Computed values

r2SCAN run on Au12CuIn3 [P4/mmm], Pb substituting for In (site 1 of 2), 1 in 6 finished: density of states within about 0.4 eV of the Fermi level = 0.315 states/eV per atom
PBEsol run on Nb13W3 [Amm2], neutral niobium-site vacancy (V_Nb) (site 2 of 7), 32 atoms per supercell finished: density of states within about 0.4 eV of the Fermi level = 1.102 states/eV per atom
PBEsol run on MgCoGe [P4/nmm], rhodium atom occupying a cobalt lattice site (Rh_Co), 1-in-8 replacement finished: substitution energy = -0.6 eV
r2SCAN run on SrIrZn2 [P6_3/mmc], (10-10) face, 3.7 Å thick film (remark: doubtful) finished: work function = 4.0 eV
r2SCAN run on MnPdNiAu [I-4m2], lithium atom occupying a nickel lattice site (Li_Ni), 1-in-8 replacement (remark: doubtful) finished: density of states within about 0.4 eV of the Fermi level = 0.619 states/eV per atom, spin polarisation near the Fermi level = -6.20 %, net spin moment of the cell = 0.918 μB, largest spin moment on one atom = 4.194 μB
PBEsol run on K2GeF6 [P-3m1] finished: volume = 14 Å³ per atom; vs experiment: volume 14.13 Å³/atom (diffraction)
HSE06 run on TiSi [Cmmm], (100) surface, 9.0 Å film finished: calculated band gap = 0.0 eV; vs experiment: bulk TiSi (Pnma): band gap 0 eV (metallic, no gap)
HSE03 run on MnBiO4, (110) film, about 8 Å thick (on the ordered crystal's own axes), with S for the outermost O (remark: doubtful: this k-mesh is coarse for a metal) finished: work function = 6.2 eV
PET-OMAD-S (machine-learned potential) run on NbWMo6 [P4/mmm], neutral molybdenum-site vacancy (V_Mo) (site 3 of 3), 32-atom supercell, elemental reference states finished: formation energy = 3.1 eV
PBEsol+DMFT run on GdCrO4 [I41/amd], (110) surface, 5.1 Å film finished: largest lasting moment of a d shell in the paramagnet = 0.994 μB, largest instantaneous moment of a d shell = 1.796 μB, mass enhancement of the quasiparticles = 2.850
PBEsol run on BaAg2Al2 [P4/nmm], (1 0 0) face, 9.2 Å thick film finished: surface energy = 0.8 J/m²
r2SCAN run on Cd6SSe5 [P31m] finished: volume = 28 Å³ per atom
SCAN+rVV10 run on CsCaSbBr6 [P312] finished: electron effective mass = 1.24 electron masses
GW (G₀W₀@r²SCAN) run on alpha-cristobalite germanium dioxide [P4_12_12], platinum atom occupying a germanium lattice site (Pt_Ge), 1-in-8 replacement finished: calculated gap between filled and empty levels = 2.606 eV
MACE-MPA-0 (machine-learned potential) run on Rh5Si3 [Pbam], (0 1 0) face, 5.1 Å thick film finished: surface energy = 1.9 J/m²
r²SCAN+SOC run on SrRh6SbAs3 [P-6m2], neutral strontium self-interstitial (Sr_i), 33 atoms per supercell finished: density of states within about 0.4 eV of the Fermi level = 0.457 states/eV per atom